Calculated properties

We ran DFT-PBE on neutral antisite Al on the As sublattice (Al_As) (site 1 of 3) in orthorhombic Al3PAs2 in C222, no. 21 (24-atom supercell, referenced to the pure elements) and found that its defect formation energy is 3.50 eV. We ran DFT-r2SCAN on an Au dopant on a Pt site (Au_Pt) in half-Heusler ScPtSb (substituted fraction x = 1/8) and found that its a-axis length is 6.379 angstrom, its average distance from the impurity site to the 8 nearest atoms is 2.810 angstrom and its relative variation of the volume per atom is 1.090 %. We ran SevenNet-l3i5 (machine-learned potential) on the rutile-type IrO2 (100) surface (film 4.5 angstroms in thickness) and found that its specific surface energy is 1.55 J/m2. When the (110) surface of rock-salt ScS in Fm-3m (9.1 Å film) is calculated with r²SCAN+rVV10, the density of states within about 0.2 eV of the Fermi energy is 0.697 states/eV per atom. As measured, SiC (R3m) has a volume of 10.36 Å³/atom (diffraction). We ran DFT (LDA) on orthorhombic SiC in Imm2, no. 44 and found that its atomic volume is 11.1 Å^3/atom. When a Zn dopant on a Cu site (Zn_Cu) in tetragonal SrCu2As2 in I4/mmm, no. 139 (substituted fraction x = 1/10) is calculated with DFT (LDA) (remark: doubtful: it includes the strain energy of another functional's geometry), the substitution energy E_sub is 0.00 eV. When monoclinic GeSi2N4 in Cc, no. 9 is calculated with PET-OMat-S (machine-learned potential), the formation enthalpy is -0.72 eV atom⁻¹. When the trigonal ordered In0.5Al0.5P (11-20) surface in P3m1, no. 156 (film 6.0 angstroms in thickness) is calculated with DFT (LDA) (remark: doubtful: it includes the strain energy of another functional's geometry), the specific surface energy is 0.87 J/m2. When a Fe dopant on an Al site (Fe_Al) in CsCl-type IrAl (substituted fraction x = 1/16) is calculated with DFT-PBE (remark: doubtful: it includes the strain energy of another functional's geometry), the substitution energy E_sub is 1.76 eV. When a (110) slab of carobbiite (KF) (film 11.3 angstroms in thickness) is calculated with DFT-PBEsol, the E_vac − E_CBM is 0.82 eV. When the (11-20) surface of In5N2As3 in R3m (4.0 Å film) is calculated with DFT-r2SCAN, the IP is 5.46 eV. As measured, SnO2 (P42/mnm) has a band gap of 3.6 eV (bulk). When trigonal SnO2 in P3_221, no. 154 is calculated with DFT-PBE, the calculated minimum vertical band gap is 1.833 eV. We ran r²SCAN+rVV10 on a two-dimensional crystal of monoclinic ordered MoS0.25Se1.75 in Cm, no. 8 (2 monolayers) and found that its average electron effective mass is 0.55 m_0. We ran DFT-r2SCAN on a neutral missing Sn atom (v_Sn) (site 2 of 3) in trigonal ordered Sn0.375Ge0.625 in P3m1, no. 156 (supercell of 32 atoms) and found that its calculated energy of the lowest unoccupied state relative to the highest occupied state is 0.000 eV. We ran vdW-DF-cx on a neutral missing Ge atom (v_Ge) (next to 4 Ge) in cubic ordered Sn0.125Ge0.875 in P-43m, no. 215 (in the germanium-rich limit, using a cell of 32 atoms) (remark: doubtful: it includes the strain energy of another functional's geometry) and found that its defect formation energy is 2.10 eV. When a two-dimensional crystal of tetragonal CuSnS2 in P4mm, no. 99 (5 monolayers) is calculated with rev-vdW-DF2, the mean nearest-neighbor separation is 2.435 angstrom, the vertical height h between the lowest and highest atoms is 16.56 angstrom and the average layer spacing d_avg is 3.728 angstrom. When the rhombohedral ordered Sc0.5In0.5N (11-20) surface in R-3m, no. 166 (film 9.9 angstroms in thickness) is calculated with HSEsol, the calculated minimum vertical band gap is 1.286 eV. When InScS3 in P63/mmc is calculated with DFT-PBE, the formation enthalpy is -1.12 eV atom⁻¹. We ran PBE0@PBE on the Si-I (111) surface (H-terminated 15.7 Å slab) and found that its IP is 5.40 eV. When Ag substituting for Bi in Au2Bi in Fd-3m (1 in 8) is calculated with DFT-PBE (remark: doubtful), the density of states within about 0.4 eV of the Fermi energy is 0.280 states/eV per atom. We ran DFT-PBEsol on the MoPt2-type VNi2 (001) surface (film 15.0 angstroms in thickness) and found that its specific surface energy is 3.07 J/m2. When the rhombohedral KO3Br (11-20) surface in R3m, no. 160 (film 8.9 angstroms in thickness) is calculated with DFT-PBEsol, the IP is 6.59 eV. When a neutral missing Pt atom (v_Pt) in hexagonal Pt2Si3 in P6_3/mmc, no. 194 (supercell of 30 atoms) is calculated with DFT-PBE, the mean outward displacement of first-shell atoms from the defect site is -0.140 angstrom and the largest displacement of a host atom is 0.750 angstrom. When a two-dimensional crystal of 1T-TiSe2 (2 monolayers) is calculated with PBE+D3(BJ), the mean nearest-neighbor separation is 2.543 angstrom, the vertical height h between the lowest and highest atoms is 9.073 angstrom and the average layer spacing d_avg is 5.936 angstrom. We ran DFT-r2SCAN on a neutral missing Os atom (v_Os) in RuB2-type OsB2 (in the boron-rich limit, using a cell of 24 atoms) and found that its defect formation energy is 2.58 eV. In the lab, bulk GeO2 (rutile, P42/mnm) shows a band gap of 4.68 eV (10 K, optical absorption). When the (110) surface of rutile GeO2 in P42/mnm (15.9 Å film) is calculated with HSE06@PBE, the calculated band gap Eg is 2.86 eV. When a two-dimensional crystal of ordered Al0.5Ga0.5Se is calculated with PET-MAD-S 1.6 (machine-learned potential), the average in-plane Young's modulus of the sheet is 73.19 N/m. In experiments on ZrO2 (monoclinic, P21/c), the mean surface energy is 3.4 J/m² (surface enthalpy, anhydrous surface, averaged over facets, calorimetry on nanoparticles). We ran DFT-PBEsol on the (001) surface of monoclinic ZrO2 in P21/c (10.4 Å film) and found that its specific surface energy is 1.52 J/m2. We ran DFT-PBEsol on a neutral Li interstitial in In3GaN4 in R3m (32-atom cell) and found that its largest displacement of a host atom is 0.111 angstrom. When monoclinic YAl3P3N in Cm, no. 8 is calculated with MACE-MPA-0 (machine-learned potential), the transverse wave speed cT in a polycrystalline solid is 2.891 km s⁻¹ and the Debye temperature derived from elastic moduli is 358.4 K. We ran DFT-r2SCAN on the (010) surface of InGa4AlN6 in Cm (4.9 Å film) and found that its specific surface energy is 1.94 J/m2. When a sheet of Mo2S3Se in P21/m (1 layer) is calculated with DFT-r2SCAN (remark: doubtful), the E_vac − E_CBM is 4.43 eV.